zinc-blende indium(III) phosphide in F-43m, cubic, -0.75% equibiaxial strain in (111) / PBEsol+D3(BJ) / E_strained − E_unstrained 1.337 meV atom⁻¹ / mean biaxial stress (tension positive) -1.115 GPa
indium monoiodide (InI) in Cmcm, orthorhombic, at a pressure of 1 GPa / PET-OMAD-S (machine-learned potential) (remark: without LO-TO splitting) / highest optical phonon frequency at Γ 98 cm-1
YSeH in P-6m2, hexagonal, under uniaxial strain of +0.8% in the [11-20] direction / r²SCAN / computed band-gap energy 2.03 eV
hexagonal niobium diboride / r²SCAN / minimum optical phonon frequency ω_min at the Γ point (imaginary modes negative) 424.4 cm-1 / phonon-limited in-plane resistivity ρ_ab at 300 K 9.856 μΩ cm / c-axis electron-phonon resistivity at 300 K 9.805 μΩ cm / electron-phonon mass enhancement parameter λ 0.800 / electron MFP at 300 K 6.710 nm [experiment: resistivity 12 μΩ cm (298 K, probably sintered sample), electron–phonon coupling constant 0.36 (polycrystal, by McMillan's formula, McMillan formula from calorimetric Tc and Debye temperature)]
wurtzite indium(III) nitride, -1.2% equibiaxial strain in (0001) / PET-OMat-S (machine-learned potential) / E_strained − E_unstrained 3.434 meV atom⁻¹ / mean biaxial stress (tension positive) -2.936 GPa
Cu2O in Pn-3m / GW (G0W0@PBE) / computed minimum direct energy gap 1.251 eV [experiment: band gap 2.17 eV (300 K, direct)]
PtLi in P-6m2, hexagonal / PBEsol / length of lattice vector a 2.721 angstrom / c lattice constant 4.193 angstrom / mass density 12.47 g/cm³ / avg. NN distance r_NN 2.620 angstrom [experiment: a = 2.728, c = 4.226 Å (diffraction)]
SnSi3 in P3m1, trigonal / PBEsol / formation energy per atom 0.18 eV/atom
B2 CoGa in Pm-3m / PBEsol (remark: without LO-TO splitting) / highest optical phonon frequency at Γ 245 cm-1
delafossite copper(I) aluminate in R-3m, rhombohedral, at a pressure of 8 GPa / HSEsol / computed band-gap energy 3.66 eV
IrRuWTi in P4mm, tetragonal / PBEsol / cell volume per atom 14.8 A^3/atom
Al2PAs in P3m1, trigonal, +3.6% equibiaxial strain in (0001) / LDA / E_strained − E_unstrained 29.11 meV atom⁻¹ / mean biaxial stress (tension positive) 5.835 GPa